First-principles data

crystal & symmetry & case & method & remark & result & experiment \\
\hline
antiperovskite Co3InN & - & - & DFT-PBEsol & - & length of lattice vector a 3.799 angstrom; volumetric mass density 9.256 g/cc; mean nearest-neighbour distance 2.057 angstrom & a = 3.854 Å (powder diffraction) \\
trigonal WMoSeTe3 & P3m1, no. 156 & 3 GPa & DFT-PBEsol & - & calculated lowest direct bandgap 0.825 eV & - \\
GaN & - & +1% equibiaxial strain in (0001) & DFT (r2SCAN) & - & electron effective mass m* 0.18 m_e & unstrained GaN (P63mc): electron mass 0.2 m_e \\
tetragonal Au4TiS4 & I-42m, no. 121 & - & DFT-PBE & - & DOS within ~0.2 eV of EF 0.046 states/eV per atom & - \\
orthorhombic Si2GeO6 & C222, no. 21 & +0.75% equibiaxial strain in (001) & SevenNet-l3i5 (machine-learned potential) & - & E_strain 0.603 meV per atom; mean biaxial stress (tension positive) 0.865 GPa & - \\
rhombohedral Hf2ZrCN & R3m, no. 160 & -1.5% equibiaxial strain in (0001) & DFT (r2SCAN) & - & length of lattice vector a 3.225 angstrom; c 23.96 angstrom; volumetric mass density 10.95 g/cc; mean nearest-neighbour distance 2.225 angstrom; shortest C–X distance (X in the first shell) 2.204 angstrom; distance from C to its farthest first-shell neighbor 2.358 angstrom & - \\
trigonal HfTa2NbN4 & P3m1, no. 156 & P3m1-type order, 10% pairs of dissimilar atoms & DFT-PBE & - & DOS within ~0.4 eV of EF 0.243 states/eV per atom; relative energy taking the P3m1 atomic ordering with 20% unlike-species pairs as zero 7.549 meV per atom & - \\
Cu2AsCl & P3m1 & - & PBE+D3(BJ) & - & DOS within ~0.2 eV of EF 0.267 states/eV per atom; mean Fermi velocity ⟨vF⟩ 6.057 10⁵ m/s & - \\
tetragonal Na2Si2O5 & P4/mmm, no. 123 & -1% equibiaxial strain in (100) & HSEsol & - & calculated lowest direct bandgap 4.351 eV & - \\
orthorhombic BaPbZr2O6 & Pmm2, no. 25 & - & DFT (r2SCAN) & - & formation energy per atom -3.15 eV/atom & - \\
trigonal Pb2GeSTe2 & P3m1, no. 156 & - & GLLB-SC & - & mh* (harmonic average over directions) 0.339 m_e & - \\
rocksalt GeSe & - & - & rev-vdW-DF2 & - & volume per atom 22.4 Å3/atom & GeSe (Pnma): volume 22.91 Å³/atom (diffraction) \\
hexagonal Sn3Ge3N8 & P-6, no. 174 & - & DFT-PBEsol & doubtful & mh* (harmonic average over directions) 1.718 m_e & - \\
zincblende CuBr & - & +1.6% [110] uniaxial strain & GFN1-xTB (tight binding) & - & E_strain 0.669 meV per atom; σ (uniaxial, tension positive) 0.538 GPa & - \\
RhNiAl2 & P4/mmm & +2.4% uniaxial strain along [001] & WC & - & DOS within ~0.2 eV of EF 0.420 states/eV per atom; mean Fermi velocity ⟨vF⟩ 4.756 10⁵ m/s & - \\
SrV3O7 & Pmmn & - & PBE+U & - & magnetic moment per atom 0.27 μB/atom & - \\
orthorhombic Mg2CdO3 & Immm, no. 71 & - & BLYP & - & calculated VBM–CBM gap 1.62 eV & - \\
orthorhombic SnO & Pmn2_1, no. 31 & 3 GPa & DFT (LDA) & - & calculated lowest direct bandgap 1.625 eV & SnO (P4/nmm) at ambient pressure: smallest direct gap 2.27 eV \\
rhombohedral Fe4GeSi3 & R3, no. 146 & - & PET-OMat-S (machine-learned potential) & without LO-TO splitting & maximum zone-center phonon frequency (no LO-TO splitting) 448 cm^-1 & - \\
rhombohedral SrCN2 & R-3m, no. 166 & lattice fixed to that of CaCN2 & optB88-vdW & - & calculated VBM–CBM gap 3.49 eV & - \\
trigonal MgZnSe2 & P3m1, no. 156 & - & HSE06@PBE & - & calculated VBM–CBM gap 2.64 eV & - \\
tetragonal Y2CoGa8 & P4/mmm, no. 123 & - & DFT-PBE & - & formation energy per atom -0.49 eV/atom & - \\
monoclinic Ga3AlO6 & Cm, no. 8 & 4 GPa & SevenNet-0 (machine-learned potential) & - & volume per atom 10.4 Å3/atom & - \\
hexagonal WMoO4 & P-6m2, no. 187 & -2% equibiaxial strain in (0001) & PBE+D3(BJ) & - & lattice strain Δd/d0 of the (0001) planes 0.682 % & - \\